First-principles data

We ran r²SCAN on CeIn2 [Imma] and found that its atomic volume is 28 Å³/atom.
When Ba1 Nb1 S4 [C2/c] is calculated with r²SCAN+rVV10, the atomic volume is 25 Å³/atom.
When Ba5 Rh3 [P63/mcm] is calculated with r²SCAN, the atomic volume is 32 Å³/atom.
When Ba6 I5 Tl1 [C2/m] is calculated with r²SCAN+rVV10, the atomic volume is 43 Å³/atom.
We ran r²SCAN+rVV10 on Tl2SrBr4 [C2/m] and found that its atomic volume is 34 Å³/atom.
When K2 Np1 O6 Sc2 [C2/m] is calculated with r²SCAN, the atomic volume is 16 Å³/atom.
We ran r²SCAN on Ba1 Cu1 O8 Se2 [P-1] and found that its atomic volume is 14 Å³/atom.
When Cs1 S1 Se2 V1 [P-1] is calculated with r²SCAN+rVV10, the atomic volume is 29 Å³/atom.
We ran r²SCAN on Be1 H12 N6 Na4 [Fdd2] and found that its atomic volume is 9 Å³/atom.
We ran r²SCAN+rVV10 on Cl4 Rb1 Sc1 [Pbcn] and found that its atomic volume is 32 Å³/atom.
When Br8 Co2 Li1 Rb3 [P-3m1] is calculated with r²SCAN+U+rVV10, the atomic volume is 32 Å³/atom.
We ran r²SCAN on NdNi2Si2 [I4/mmm] and found that its atomic volume is 16 Å³/atom. Experimentally, it has a volume of 15.47 Å³/atom (diffraction).